{"compound": "BaZnP2O7", "space_group": "P-1", "method": "PBE", "remark": "of the electrons alone, at long wavelengths", "RI": 1.71, "birefringence": 0.0665}
{"compound": "KTA (potassium titanyl arsenate)", "method": "LDA", "remark": "of the electrons alone, at long wavelengths", "RI": 1.96, "birefringence": 0.140, "lab value": "size of the birefringence 0.0863 (at 1064 nm)"}
{"compound": "corundum-type Mg4Ta2O9", "space_group": "P-3c1", "method": "HSE06", "remark": "of the electrons alone, at long wavelengths", "RI": 1.86, "birefringence": 0.0198}
{"compound": "Sr2CuO2Br2", "space_group": "I4/mmm", "system": "on the r2SCAN+rVV10 structure", "method": "r²SCAN+rVV10 with independent particles and HSE06's gap, at long wavelengths", "RI": 2.01, "birefringence": 0.227}
{"compound": "2H-SnS2", "space_group": "P-3m1", "method": "B3LYP", "remark": "it relaxed far from the starting structure; of the electrons alone, at long wavelengths", "RI": 2.05, "birefringence": 0.833, "lab value": "refractive index 2.16 (at 589 nm, least principal value), size of the birefringence 0.69 (CdI2 type, single crystal, at 690 nm)"}
{"compound": "diamond (carbon)", "system": "single point on the r2SCAN geometry", "method": "r²SCAN with independent particles and r²SCAN's gap, at long wavelengths", "RI": 2.39, "birefringence": 0.000, "lab value": "refractive index 2.4173 (diamond, at 589 nm, 298 K); C (graphite, P63/mmc): size of the birefringence 0.5 (single crystal)"}
{"compound": "LiGaO2", "space_group": "Pna21", "method": "r²SCANh", "remark": "of the electrons alone, at long wavelengths", "RI": 1.73, "birefringence": 0.0289, "lab value": "refractive index 1.7768 (single crystal, at 500 nm, middle principal value)"}
{"compound": "seligmannite (PbCuAsS₃)", "method": "PBEsol", "remark": "of the electrons alone, at long wavelengths", "RI": 3.26, "birefringence": 0.146}
{"compound": "distorted-rutile niobium dioxide", "space_group": "I4₁/a, #88", "system": "single point on the r2SCAN geometry", "method": "r²SCAN with independent particles and HSE06's gap", "remark": "at long wavelengths", "RI": 2.89, "birefringence": 0.284}
{"compound": "mullite-type BiMn₂O₅", "system": "single point on the r2SCAN geometry", "method": "HSE06", "remark": "on the structure from r²SCAN, of the electrons alone, at long wavelengths", "RI": 2.52, "birefringence": 0.261}
{"compound": "CsCl-type thallium chloride", "system": "at the r2SCAN+D4 geometry", "method": "r2SCAN", "remark": "of the electrons alone, at long wavelengths", "RI": 2.23, "birefringence": 0.000, "lab value": "refractive index 2.25 (at 600 nm)"}
{"compound": "Bi2Mo3O12", "space_group": "P21/c", "method": "PBEsol", "remark": "of the electrons alone, at long wavelengths", "RI": 2.39, "birefringence": 0.159}
{"compound": "NaCl-type potassium iodide", "method": "PBE0", "remark": "of the electrons alone, at long wavelengths", "RI": 1.63, "birefringence": 0.000, "lab value": "refractive index 1.677 (rock-salt)"}
{"compound": "Mn4 Nb2 O9", "space_group": "P3̄c1, #165", "method": "PBEsol", "remark": "of the electrons alone, at long wavelengths", "RI": 3.03, "birefringence": 0.159}
{"compound": "CoTiO₃ (cobalt titanate)", "space_group": "R3̄, #148", "system": "after r2SCAN+U structural relaxation", "method": "r²SCAN+U with independent particles and HSE06's gap, at long wavelengths", "RI": 2.28, "birefringence": 0.133}
{"compound": "rock-salt silver bromide", "space_group": "Fm3̄m, #225", "system": "single point on the r2SCAN geometry", "method": "r²SCAN with independent particles and HSE06's gap, at long wavelengths", "RI": 2.24, "birefringence": 0.000, "lab value": "refractive index 2.313 (at 496 nm, 299 K)"}